Calculated properties

formula; symmetry; lab value; method; result
trigonal rubidium lead tin antimonide (Rb2PbSnSb2); P3m1; -; r2SCAN+rVV10 shifted to the HSE06 gap; "RI (long-wavelength limit) 3.37; optical permittivity ε_opt 11.4; refractive index at a wavelength of 589 nm 3.84; long-wavelength birefringence 0.491; Δn(589 nm) 1.369; optical absorption edge at 1 μm⁻¹ (direct transitions only) 0.67 eV"
monoclinic strontium molybdenum oxide (Sr2MoO5); C2/m; -; r2SCAN shifted to the HSE06 gap; "RI (long-wavelength limit) 1.87; optical permittivity ε_opt 3.51; refractive index at a wavelength of 589 nm 1.92; long-wavelength birefringence 0.050; Δn(589 nm) 0.056; Abbe no. 28"
Ag2HgI3Br; Cm; -; r2SCAN+rVV10 shifted to the HSE06 gap; "RI (long-wavelength limit) 2.22; optical permittivity ε_opt 4.93; refractive index at a wavelength of 589 nm 2.50; long-wavelength birefringence 0.139; Δn(589 nm) 0.263; optical absorption edge at 1 μm⁻¹ (direct transitions only) 2.12 eV"
alpha-Fe2O3; R-3c; refractive index = 3 (haematite, at 589 nm, mean value), electronic permittivity = 6.7 (α, along c, 298 K, infrared-active phonon modes), size of the birefringence = 0.28 (hematite, at 589 nm, uniaxial negative); r2SCAN+U shifted to the HSE06 gap; "RI (long-wavelength limit) 2.36; optical permittivity ε_opt 5.58; refractive index at a wavelength of 589 nm 2.51; long-wavelength birefringence 0.126; Δn(589 nm) 0.159; Abbe no. 12"
CaSnVF6; P-31c; -; r2SCAN+U shifted to the HSE06 gap; "RI (long-wavelength limit) 1.64; optical permittivity ε_opt 2.68; refractive index at a wavelength of 589 nm 1.67; long-wavelength birefringence 0.016; Δn(589 nm) 0.016; Abbe no. 24"
cubic AsCl6Cs2Rb; Fm-3m; -; r2SCAN+rVV10 shifted to the HSE06 gap; "RI (long-wavelength limit) 1.81; optical permittivity ε_opt 3.27; refractive index at a wavelength of 589 nm 1.86; Abbe no. 20; optical absorption edge at 1 μm⁻¹ (direct transitions only) 4.28 eV; calculated blueshift of the absorption onset from the bandgap 0.00 eV"
cubic GeO6Sr2Zr; Fm-3m; -; r2SCAN shifted to the HSE06 gap; "RI (long-wavelength limit) 1.95; optical permittivity ε_opt 3.81; refractive index at a wavelength of 589 nm 1.98; Abbe no. 46; optical absorption edge at 1 μm⁻¹ (direct transitions only) 6.15 eV; calculated blueshift of the absorption onset from the bandgap 0.23 eV"
rhombohedral GeO12S3Zn; R3c; -; r2SCAN shifted to the HSE06 gap; "RI (long-wavelength limit) 1.63; optical permittivity ε_opt 2.66; refractive index at a wavelength of 589 nm 1.64; long-wavelength birefringence 0.001; Δn(589 nm) 0.000; Abbe no. 67"
cubic potassium zinc manganese fluoride (K2ZnMnF6); Fm-3m; -; r2SCAN+U shifted to the HSE06 gap; "RI (long-wavelength limit) 1.48; optical permittivity ε_opt 2.18; refractive index at a wavelength of 589 nm 1.49; Abbe no. 79; optical absorption edge at 1 μm⁻¹ (direct transitions only) 5.99 eV; calculated blueshift of the absorption onset from the bandgap 1.38 eV"
orthorhombic cobalt manganese oxide (Co2Mn3O8); Pmn2_1; -; r2SCAN+U shifted to the HSE06 gap; "RI (long-wavelength limit) 2.52; optical permittivity ε_opt 6.35; refractive index at a wavelength of 589 nm 2.78; long-wavelength birefringence 0.184; Δn(589 nm) 0.260; optical absorption edge at 1 μm⁻¹ (direct transitions only) 2.44 eV"
orthorhombic B2F8Mn; Pnma; -; r2SCAN+U shifted to the HSE06 gap; "RI (long-wavelength limit) 1.38; optical permittivity ε_opt 1.91; refractive index at a wavelength of 589 nm 1.38; long-wavelength birefringence 0.002; Δn(589 nm) 0.003; Abbe no. 130"
rhombohedral calcium plutonium chloride (CaPuCl6); R-3; -; r2SCAN+rVV10 shifted to the HSE06 gap; "RI (long-wavelength limit) 1.82; optical permittivity ε_opt 3.31; refractive index at a wavelength of 589 nm 1.87; long-wavelength birefringence 0.041; Δn(589 nm) 0.057; Abbe no. 18"
monoclinic rubidium dysprosium yttrium telluride (Rb2DyYTe4); P2/m; -; r2SCAN+rVV10 shifted to the HSE06 gap; "RI (long-wavelength limit) 2.47; optical permittivity ε_opt 6.08; refractive index at a wavelength of 589 nm 2.75; long-wavelength birefringence 0.146; Δn(589 nm) 0.264; optical absorption edge at 1 μm⁻¹ (direct transitions only) 2.89 eV"
monoclinic Br8H2Mo; C2/m; -; r2SCAN+rVV10 shifted to the HSE06 gap; "RI (long-wavelength limit) 2.95; optical permittivity ε_opt 8.68; refractive index at a wavelength of 589 nm 2.00; long-wavelength birefringence 0.265; Δn(589 nm) 1.157; optical absorption edge at 1 μm⁻¹ (direct transitions only) 1.10 eV"
hexagonal CoO; -; "CoO (B1, Fm-3m): refractive index = 2.33 (at 589 nm); CoO (rocksalt, paramagnetic, Fm-3m): electronic permittivity = 5 (single crystal, 300 K, infrared reflectivity fit up to 2000 cm-1)"; r2SCAN+U shifted to the HSE06 gap; "RI (long-wavelength limit) 2.02; optical permittivity ε_opt 4.08; refractive index at a wavelength of 589 nm 2.09; long-wavelength birefringence 0.023; Δn(589 nm) 0.025; optical absorption edge at 1 μm⁻¹ (direct transitions only) 3.40 eV"
monoclinic FNbO3Zn; C2/m; -; r2SCAN shifted to the HSE06 gap; "RI (long-wavelength limit) 1.89; optical permittivity ε_opt 3.58; refractive index at a wavelength of 589 nm 1.93; long-wavelength birefringence 0.140; Δn(589 nm) 0.148; Abbe no. 35"
CsKU2O7; P4/mmm; -; r2SCAN shifted to the HSE06 gap; "RI (long-wavelength limit) 1.99; optical permittivity ε_opt 3.97; refractive index at a wavelength of 589 nm 2.05; long-wavelength birefringence 0.007; Δn(589 nm) 0.025; Abbe no. 22"
monoclinic C6H4BrCu2N5; Cc; -; r2SCAN+rVV10 shifted to the HSE06 gap; "RI (long-wavelength limit) 2.06; optical permittivity ε_opt 4.23; refractive index at a wavelength of 589 nm 2.20; long-wavelength birefringence 0.464; Δn(589 nm) 0.620; optical absorption edge at 1 μm⁻¹ (direct transitions only) 2.57 eV"
6H-CdI2; P3m1; CdI2 (phase not stated): refractive index = 2.7 (at 600 nm), electronic permittivity = 4.3 (along c, infrared reflectivity), size of the birefringence = 0.3 (single crystal, at 400 nm, approximate, uniaxial negative, near absorption threshold); r2SCAN+rVV10 shifted to the HSE06 gap; "RI (long-wavelength limit) 2.23; optical permittivity ε_opt 4.99; refractive index at a wavelength of 589 nm 2.34; long-wavelength birefringence 0.028; Δn(589 nm) 0.029; Abbe no. 15"
monoclinic BaI2·2H2O; C2/c; -; r2SCAN shifted to the HSE06 gap; "RI (long-wavelength limit) 1.88; optical permittivity ε_opt 3.54; refractive index at a wavelength of 589 nm 1.93; long-wavelength birefringence 0.040; Δn(589 nm) 0.041; Abbe no. 26"
tetragonal FORu; P4_2/m; -; r2SCAN shifted to the HSE06 gap; "RI (long-wavelength limit) 3.14; optical permittivity ε_opt 9.89; refractive index at a wavelength of 589 nm 2.48; long-wavelength birefringence 0.172; Δn(589 nm) 1.107; optical absorption edge at 1 μm⁻¹ (direct transitions only) 1.78 eV"
triclinic francium tin sulfide (FrSnS3); P-1; -; r2SCAN+rVV10 shifted to the HSE06 gap; "RI (long-wavelength limit) 2.21; optical permittivity ε_opt 4.87; refractive index at a wavelength of 589 nm 2.33; long-wavelength birefringence 0.244; Δn(589 nm) 0.308; Abbe no. 12"
orthorhombic francium lithium arsenide (FrLi2As); Pmmn; -; r2SCAN+rVV10 shifted to the HSE06 gap; "RI (long-wavelength limit) 2.52; optical permittivity ε_opt 6.37; refractive index at a wavelength of 589 nm 2.91; long-wavelength birefringence 0.209; Δn(589 nm) 0.376; optical absorption edge at 1 μm⁻¹ (direct transitions only) 1.53 eV"
NaLiPbF6; P-31c; -; r2SCAN shifted to the HSE06 gap; "RI (long-wavelength limit) 1.50; optical permittivity ε_opt 2.24; refractive index at a wavelength of 589 nm 1.51; long-wavelength birefringence 0.038; Δn(589 nm) 0.041; Abbe no. 45"